First-principles data

With DFT-PBE, we obtain for BaGd2ZnO5 (space group Pnma) an electronic permittivity of 4.81.
With HSEsol, we obtain for beryllonite (NaBePO4) (space group P21/c) an electronic permittivity of 2.41.
With PBEsol+U, we obtain for epsilon-iron monosilicide (space group P213) (geometry optimized at the r²SCAN-D4 level) (remark: on the structure from r²SCAN+D4) an electronic permittivity of 40.1. Experimentally, it has an electronic permittivity of 200 (cubic B20, single crystal, FTIR reflectivity).
With DFT-HSE06, we obtain for orthorhombic stannous selenide (space group Pnma) an electronic permittivity of 13.4. Experiment gives it an electronic permittivity of 18 (single crystal, along b, 295 K, far-infrared reflectance).
With DFT-PBE, we obtain for lithium copper vanadate (space group Imma) an electronic permittivity of 6.58.
Calculations on γ-CuBr (space group F-43m) with revPBE yield an electronic permittivity of 5.90. In the lab, it shows an electronic permittivity of 4.4.
Calculations on m-lanthanum orthoniobate with BLYP yield an electronic permittivity of 4.46.
Calculations on SrGa2S4 (space group Fddd) with DFT (LDA) yield an electronic permittivity of 5.72.